Compound; Space group; Case; Theory; Remark; Result; measured
K4GeSe4; P21; -; r2SCAN+rVV10; -; net magnetic moment 0.00 μB/atom; -
raspite-type lead(II) tungstate; -; -; r2SCAN+rVV10; -; "shear modulus 31 GPa; Young's modulus 80 GPa"; -
Y31NbAg32; Im-3m, No. 229; -; LDA; -; "shear modulus 31 GPa; Young's modulus 82 GPa"; -
Ir7Al; Fm-3m; -; r2SCAN; -; formation energy -0.25 eV/atom; -
PdAu; I41/amd; -; r2SCAN; -; formation energy -0.11 eV/atom; -
TaW; Cmmm; interstitial N; revTPSS; -; "binding energy of one added N atom 1.07 eV; volume that one added N atom takes up 8.0 Å³; change of the cell's net moment with one N atom added 0.00 μB"; -
Pd5Sn2; P4/mmm, No. 123; -; r2SCAN; -; volume 17.3 Å³/atom; -
α-tungsten monoboride; -; (001) surface plane, sites: 1; RPA, on RPBE's structures; -; "adsorption energy of H2O in the RPA -0.73 eV; adsorption energy of NH3 in the RPA -1.34 eV; adsorption energy of H2O less that of NH3 in the RPA 0.61 eV"; -
AgCdInSe3; I-42d, No. 122; (110) surface plane; r2SCAN+rVV10; -; surface energy 0.46 J/m2; -
In3Ga5O12; Ia-3d; -; r2SCAN; -; formation energy -1.96 eV/atom; -
BiSb3Te6; Pmc21; -; r2SCAN+rVV10; -; "density 6.54 g/cm³; energy above competing phases 38 meV/atom; cohesive energy 2.72 eV/atom"; -
Ho2MgGe2; P4/mbm, No. 127; (210) surface plane; r2SCAN; -; surface energy 1.42 J/m2; -
Mn2TaSe6; P-31m, No. 162; -; r2SCAN; -; calculated band gap 0.00 eV; -
Na3AlAs2; Ibam, No. 72; -; r2SCAN; -; calculated band gap 1.50 eV; -
BaSrZnWO6; F-43m; -; HSE06; -; "calculated least direct gap 4.58 eV; calculated band gap with spin-orbit coupling 4.43 eV"; BaSrZnWO6 (Fm-3m): band gap = 3.5 eV (powder, 295 K, diffuse reflectance)
Ca3HoPd4; Im-3m, No. 229; -; r2SCAN; -; formation energy -0.74 eV/atom; -
Rh2Pd13; P-1; -; PBEsol; the magnetic order is undecided; "largest atomic moment 0.25 μB; magnetisation 0.08 T; size of the spin polarisation at Fermi level 1 %; lead of parallel spins over the best other order 1 meV per magnetic atom"; -
Y2CoNi5; R3m, No. 160; (0001) surface plane; RPBE; on the first side of (0001), next to Co, Ni and Y; "barrier to splitting adsorbed N2 in RPBE 1.54 eV; barrier to splitting gaseous N2 in RPBE 0.15 eV; energy of N2's fragments side by side in RPBE -0.42 eV; transition-state energy for splitting N2 in RPBE 0.15 eV"; -
BaY2PdO5; P4/mbm, No. 127; -; a search for hops corrected in HSE06 (with a learned potential, which alone relaxed some or all structures); here with no correction for the supercell's size; migration barrier for interstitial Cu along the easiest path, by HSE06 0.43 eV; -
alpha-lithium nitridoborate; -; -; r2SCAN+rVV10; -; "density 1.80 g/cm³; energy above competing phases -201 meV/atom; cohesive energy 4.44 eV/atom"; Li3BN2 (α, tetragonal, P42212): density = 1.747 g/cm³ (calculated from X-ray cell)
Y4CuTe; Pnma, No. 62; -; HSE06; -; calculated band gap 0.00 eV; -
In3Te2; R-3m, No. 166; (01-18) surface plane; r2SCAN+rVV10; -; work function 4.35 eV; -
2H-LiTaS2; P63/mmc, No. 194; -; r2SCAN; -; electronic permittivity by r2SCAN 10.86; -
La3Mg7Ga4; C2/m, No. 12; -; r2SCAN; -; volume 23.8 Å³/atom; -